Computed values

hexagonal MoN (molybdenum mononitride) (space group P63/mmc, hexagonal), neutral B at an interstitial site (B(i)), 32-site supercell, μ_Mo at the Mo-rich limit by DFT-r2SCAN -> formation energy 4.9 eV
2H-SnS2 (space group P-3m1), sheet, 2 layers by HSE03 -> calculated minimum vertical band gap 2.379 eV; vs expt.: bulk SnS2 (CdI2 type, P-3m1): smallest direct gap = 2.88 eV (single crystal, forbidden direct transitions, optical absorption)
orthorhombic Sb2S3 (antimony(III) sulfide) (space group Pnma, orthorhombic), 2D sheet, N = 2 layers by PBE+D3(BJ) -> average nearest-neighbor distance 2.529 Å, thickness t measured between outermost atomic centres 10.45 Å, average spacing between adjacent layers 5.632 Å
HfPtSSe3 (space group Pm), sheet, 1 layer by MACE-MPA-0+D3(BJ) (machine-learned potential) -> heat of formation -0.7 eV/atom
monoclinic ReW2MoTe8 (space group Pm, monoclinic) by DFT-PBEsol (remark: doubtful: it includes the strain energy of another functional's geometry) -> ΔH_mix relative to W3MoTe8 (Pm) and Re3MoTe8 (Pm) -1.520 meV per atom
orthorhombic LiSrSb (space group Pnma, orthorhombic) by PET-OMAD-S (machine-learned potential) -> average volume per atom 26 A^3/atom; vs expt.: volume = 27.29 Å³/atom (diffraction)
SnGe5 (space group C2/m), (110) surface, 7.9 Å film, hydrogen-capped by DFT (LDA) -> valence band maximum below the vacuum level 5.0 eV
rhombohedral CdZnSeTe (space group R3m, rhombohedral), Ag atom occupying a Zn lattice site (AgZn), 1 of 7 replaced by DFT (LDA) -> substitution energy E_sub 0.9 eV
cubic Laves phase YIr2, neutral missing Y atom (VY), 24-atom simulation cell by DFT-r2SCAN (remark: doubtful: the average over energy may be far from the value at the Fermi level itself, and can even change the other way) -> D(E) averaged from about 0.4 eV below to about 0.4 eV above EF 0.721 states/eV per atom
NaYAgIn, thin (110)-oriented layer, about 8 Å thick, with thallium in place of the outermost indium by DFT-PBE -> electron work function 3.4 eV
h-gallium(II) telluride, 2D sheet, N = 3 layers by rev-vdW-DF2 -> average nearest-neighbor distance 2.571 Å, thickness t measured between outermost atomic centres 21.90 Å, average spacing between adjacent layers 8.444 Å
tetragonal Cu4SbAs (space group P4mm, tetragonal), Ge atom occupying an As lattice site (GeAs), +2.25% biaxial strain in the (001) plane, 1/4 doping by DFT-PBE -> lattice constant a 4.022 Å, unit cell dimension c 5.928 Å, mean dopant–neighbour distance over the 9 closest atoms 2.697 Å, volume change per atom -0.029 %
hexagonal GaVC2 (space group P63mc, hexagonal), (11-20) surface plane, slab thickness = 4.9 Å by DFT (LDA) (remark: doubtful: it includes the strain energy of another functional's geometry) -> surface energy σ 2.3 J/m^2
InAlO3 (space group C2/m), (100) surface, 12.6 Å film by PBE0@PBE -> valence band maximum below the vacuum level 8.2 eV
tetragonal PbSnTe2 (space group P4/mmm, tetragonal), (110) surface plane, slab thickness = 9.6 Å by CHGNet 0.3.0 (machine-learned potential) -> surface energy σ 0.1 J/m^2
trigonal TiSi3O8 (space group P3m1, trigonal) by PBE+U -> average volume per atom 19 A^3/atom
CuAu-ordered Ga2PAs, neutral P-on-Ga antisite defect (PGa), (001) biaxial strain ε = +1%, 32-atom cell, relative to the pure elements by WC (remark: doubtful: it includes the strain energy of another functional's geometry) -> formation energy 2.4 eV
wurtzite indium(III) nitride (space group P63mc, hexagonal) by DFT-PBEsol -> average volume per atom 16 A^3/atom; vs expt.: volume = 15.39 Å³/atom (diffraction)
lonsdaleite (carbon), neutral F at an interstitial site (F(i)), supercell size: 72 atoms, reference: pure elements by AM05 (remark: doubtful: it includes the strain energy of another functional's geometry) -> formation energy 11.6 eV
MnO (manganese monoxide), thin (001)-oriented layer, about 11 Å thick, with nickel in place of the outermost manganese by DFT-PBEsol -> electron work function 4.3 eV
monoclinic Si2COS (space group Cc, monoclinic) by DFT (LDA) (remark: doubtful) -> effective mass of electrons 0.62 m_0
tetragonal Ta2W2Mo (space group I4mm, tetragonal), (110) surface plane, slab thickness = 4.6 Å by EAM (force field) -> surface energy σ 2.2 J/m^2
spinel cadmium aluminate (space group Fd-3m, cubic), Zn atom occupying a Cd lattice site (ZnCd), 1 of 8 replaced by PET-OMat-S (machine-learned potential) -> substitution energy E_sub -1.2 eV
trigonal GaAl2N3 (space group P-3m1, trigonal), (11-20) surface plane, slab thickness = 4.4 Å by PBEsol+D3 (remark: doubtful: it includes the strain energy of another functional's geometry) -> surface energy σ 3.5 J/m^2